Simulation summary

1. WVSi2 [P-6m2, hexagonal]: PET-OMAD-S (machine-learned potential) G_VRH 68.73 GPa, polycrystalline Young's modulus (Hill) 185.1 GPa, stiffness matrix element C11 218.2 GPa, stiffness matrix element C12 172.9 GPa, stiffness matrix element C13 191.6 GPa, stiffness matrix element C33 313.7 GPa
2. KZrF5 [Immm, orthorhombic], under biaxial strain of -1% in the (001) plane: DFT (r2SCAN) volume 19.8 Å3/atom; vs observed: unstrained KZrF5 (P-1): volume 13.64 Å³/atom (293 K, diffraction)
3. Ca2MgAsSb [Cmc2_1, orthorhombic]: revM11 calculated band-gap energy 6.06 eV
4. Mg2AuGaSe4 [I-42m, tetragonal], pressure: 4 GPa: MN15 calculated direct gap Eg,dir 3.542 eV
5. CuZrP2 [P4/nmm, tetragonal]: DFT (PBEsol) bulk resistivity at room temperature 25.1 uOhm cm
6. tetragonal KNbO3, uniaxial [001] strain of -4.5%, laterally clamped: DFT (LDA) energy difference ΔE with respect to the unstrained lattice 30.03 meV atom⁻¹, longitudinal stress in uniaxial tension (+) or compression (−) -20.46 GPa
7. Y2SeO5 [Aem2]: HSE06+D3(BJ) volume 14.0 Å3/atom
8. TaZrMoP3 [R3]: TM volume 15.9 Å3/atom
9. In4PN2Sb [Pm, monoclinic]: DFT (LDA) (remark: doubtful: it includes the strain energy of another functional's geometry) alloy formation enthalpy from the Pmm2 parent compounds In4N3Sb and In4P3Sb 29.44 meV atom⁻¹
10. Mg4GeSe3S2 [Cm, monoclinic]: WC E_f -1.19 eV per atom
11. FePdCu2 [P4mm, tetragonal]: DFT (PBEsol) lowest optical-branch frequency at the BZ center (negative for an imaginary mode) 122.6 cm^-1
12. Cd3Se2Te [I-4m2]: SCAN volume 30.4 Å3/atom
13. ordered In0.8Ga0.2P0.2Sb0.8 [R3m, rhombohedral]: PET-MAD-S 1.6 (machine-learned potential) G_VRH 22.77 GPa, polycrystalline Young's modulus (Hill) 58.74 GPa, stiffness matrix element C11 79.51 GPa, stiffness matrix element C12 30.15 GPa, stiffness matrix element C13 27.46 GPa, stiffness matrix element C33 91.08 GPa
14. Ra2YPO6 [Fm-3m, cubic]: PET-MAD-S 1.6 (machine-learned potential) volume 13.6 Å3/atom
15. LiSrRhF6 [P312, trigonal]: r2SCAN-L (remark: doubtful) average electron effective mass 6.78 m0
16. ordered Sn0.5Si0.5P [I-42d, tetragonal]: PET-OMAD-S (machine-learned potential) (remark: without LO-TO splitting) highest-frequency Γ mode without LO–TO splitting 478 cm^-1